{"formula": "CaSiGe(11-20) surface", "sg": "No. 160", "case": "7.8 Å thick layer", "xc": "r2SCAN", "electronic density of states near the Fermi level (within about 0.2 eV) [states/eV per atom]": 0.367}
{"formula": "AlPdLi2(110) surface", "sg": "No. 216", "case": "8.6 Å thick layer", "xc": "PBEsol", "remark": "doubtful", "electronic density of states near the Fermi level (within about 0.2 eV) [states/eV per atom]": 0.457}
{"formula": "ScAg", "case": "film with its surfaces parallel to the (110) planes, around 7 Å in thickness", "xc": "PBE", "electronic density of states near the Fermi level (within about 0.2 eV) [states/eV per atom]": 1.214}
{"formula": "Mo3B2", "sg": "No. 127", "xc": "LDA", "electronic density of states near the Fermi level (within about 0.2 eV) [states/eV per atom]": 0.545}
{"formula": "CsCl-type AlFe", "xc": "PBEsol", "electronic density of states near the Fermi level (within about 0.2 eV) [states/eV per atom]": 1.062, "mean magnitude of the group velocity on the Fermi surface [10⁵ m/s]": 3.233, "spin polarization near E_F [%]": -73.09, "maximum local spin moment [μB]": 0.704, "measured": "ordered moment 0 μB (for Fe)"}
{"formula": "Pt2GeSi(010) surface", "sg": "No. 26", "case": "11.9 Å thick layer", "xc": "PBE", "electronic density of states near the Fermi level (within about 0.2 eV) [states/eV per atom]": 0.418}
{"formula": "PdTiSi2(010) surface", "sg": "No. 11", "case": "5.3 Å thick layer", "xc": "PBEsol", "electronic density of states near the Fermi level (within about 0.2 eV) [states/eV per atom]": 0.714}
{"formula": "Ni2YB2C(100) surface", "sg": "No. 139", "case": "7.0 Å thick layer", "xc": "PBEsol", "electronic density of states near the Fermi level (within about 0.2 eV) [states/eV per atom]": 0.472}
{"formula": "PbSiGe2", "sg": "No. 156", "xc": "PBE", "electronic density of states near the Fermi level (within about 0.2 eV) [states/eV per atom]": 0.151}
{"formula": "TaMoN2", "sg": "P-3m1", "xc": "WC", "electronic density of states near the Fermi level (within about 0.2 eV) [states/eV per atom]": 0.396, "mean magnitude of the group velocity on the Fermi surface [10⁵ m/s]": 6.138}
{"formula": "Pd2GeSi(100) surface", "sg": "No. 31", "case": "3.5 Å thick layer", "xc": "LDA", "electronic density of states near the Fermi level (within about 0.2 eV) [states/eV per atom]": 0.433}
{"formula": "NaHg2", "case": "(10-10) film, about 14 Å thick, with In for the outermost Hg", "xc": "PBE", "electronic density of states near the Fermi level (within about 0.2 eV) [states/eV per atom]": 0.476}
{"formula": "SnGeO4", "case": "film with its surfaces parallel to the (100) planes, ~10 Å thick ({110} of the parent tetragonal lattice), outermost O replaced by Te", "xc": "PBE+D3(BJ)", "remark": "doubtful", "electronic density of states near the Fermi level (within about 0.2 eV) [states/eV per atom]": 0.131}
{"formula": "NiBaS2(100) surface", "sg": "No. 129", "case": "4.3 Å thick layer", "xc": "rSCAN", "remark": "doubtful", "electronic density of states near the Fermi level (within about 0.2 eV) [states/eV per atom]": 0.803}
{"formula": "Al2Ru4NbTi(10-10) surface", "sg": "No. 166", "case": "3.7 Å thick layer", "xc": "WC", "electronic density of states near the Fermi level (within about 0.2 eV) [states/eV per atom]": 0.973}
{"formula": "W4Re", "sg": "R-3m", "xc": "r2SCAN", "electronic density of states near the Fermi level (within about 0.2 eV) [states/eV per atom]": 0.598}